Simulation summary

## Sr2SiS4 (space group P21/m)
DFT-HSE06 results
calculated energy band gap: 3.97 eV
observed: band gap = 4.35 eV (monoclinic P21/m, powder, diffuse reflectance)

## In2AsS (space group P4/mmm)
DFT-r2SCAN results
volume per atom: 22.4 Å³ per atom

## Ga3S4 (space group P-43m)
r2SCAN+rVV10 results
volume per atom: 22.0 Å³ per atom

## Ag4(SO4)Te (space group P213)
r2SCAN+rVV10 results
K_0: 54 GPa

## YIr2P (space group I41/amd), gap: HSE06, wavelength: 365, period: 100, width: 30, height: 150
PBEsol, with independent particles results
film n at 365 nm: 2.62
film k at 365 nm: 2.38

## Fe12As5 (space group R32)
r2SCAN+rVV10, for the best-conducting or the mean polarisation results
remark: above a zero of ε1 at 0.11 eV that is too damped to count
energy of the first plasmon for the polarisation of highest conductivity or averaged over polarisations: 20.19 eV

## RbMg4Bi3 (space group P4/mmm)
Meep, on r2SCAN+rVV10 with the gap of HSE06 results
193 nm extinction ratio as a wire-grid polarizer: 8.0 dB
transmittance of the wire-grid polariser at a wavelength of 193 nm: 26 %

## FeF3 (space group Fd-3m)
r2SCAN+U results
maximum local magnetic moment: 4.10 μB
magnetic polarization J: 0.00 T
FM stabilisation energy against the most favourable competing order: -84 meV per magnetic atom
observed: ordered moment = 3.32 μB (for Fe, by neutron scattering); FeF3 (R-3c): saturation magnetisation = 0.004 T (300 K)

## Ag2HgGeS4 (space group Pc)
DD-r2SCANH with spin-orbit coupling results
calculated energy band gap: 1.70 eV

## GaSI (space group I41/a)
DFT-r2SCAN results
ion-clamped dielectric constant: 4.61

## Fe2VSi (space group Fm-3m)
r2SCAN, with independent particles results
film k at 365 nm: 3.42
film n at 365 nm: 2.58

## Cu2InBSe4 (space group I-4)
DD-r2SCANH with spin-orbit coupling results
bandgap difference (lowest direct − fundamental, DD-r2SCANH): 0.00 eV